According to DFT (r2SCAN), cubic CoGe (cobalt monogermanide) in Pm-3m (remark: without LO-TO splitting) has a top zone-centre optical mode of 182 cm⁻¹.
According to PBE+D3(BJ)+SOC, zinc-blende InSb in F-43m (remark: without LO-TO splitting) has a top zone-centre optical mode of 173 cm⁻¹. In the lab, it shows a highest zone-centre phonon of 179.6 cm⁻¹ (zincblende, 300 K, polarized micro-Raman).
According to DFT-PBE, a sheet of InS (remark: without LO-TO splitting) has a top zone-centre optical mode of 279 cm⁻¹.
At the GFN1-xTB (tight binding) level, trigonal GeSi3 in P3m1 ((10-10)-plane biaxial strain: -2%) (remark: without LO-TO splitting) shows a top zone-centre optical mode of 465 cm⁻¹. Experiment gives Si0.75Ge0.25 (diamond-type random alloy, Fd-3m) a highest zone-centre phonon of 502 cm⁻¹ (film, 300 K, Raman scattering).